| compound | symmetry | case | lab value | theory | remark | V/N [Å³/atom] |
|---|---|---|---|---|---|---|
| Mo2SSeTe2 | No. 160 | -2.4% biaxial strain in the (0001) plane | - | rVV10 | - | 22.1 |
| Al3In4P2Sb5 | No. 160 | - | - | r2SCAN+rVV10 | - | 29.6 |
| GaNi4Sc | No. 216 | - | - | HSE06 | - | 12.6 |
| ZrScSi2Sb2 | No. 99 | - | - | PET-MAD-S 1.6 (machine-learned potential) | - | 20.6 |
| CrNbN | No. 129 | - | volume = 11.36 Å³/atom (diffraction) | HSE06 | - | 10.9 |
| L21 InPd2Mn | - | -0.75% biaxial strain in the (001) plane | - | MACE-MPA-0 (machine-learned potential) | - | 16.5 |
| B20 AlPt | - | - | - | HSE06 | - | 14.5 |
| NbMo3S2Se6 | P3m1 | - | - | rVV10 | - | 21.0 |
| Zn2KCsP2 | No. 164 | - | - | PET-OMat-S (machine-learned potential) | - | 27.1 |
| K2H2S | No. 15 | - | - | SCAN+rVV10 | - | 19.9 |
| half-Heusler PtHfGe | No. 216 | +2.4% uniaxial strain along [001] | - | LDA | - | 18.6 |
| Rh2LaAsP | No. 107 | - | - | SevenNet-0 (machine-learned potential) | doubtful: it relaxed to a cell whose proportions differ from the given one's by over 8% | 18.3 |
| Na2RbKSe2 | No. 99 | - | - | r2SCAN | - | 30.0 |
| WTaHf2Si2 | No. 115 | - | - | rev-vdW-DF2 | - | 17.2 |
| Fe3Ge | No. 225 | -2.4% uniaxial strain along [111] | unstrained Fe3Ge (P63/mmc): volume = 12.21 Å³/atom (diffraction) | optB88-vdW | - | 11.5 |
| CoZr2Ge | No. 11 | - | - | r2SCAN | - | 17.8 |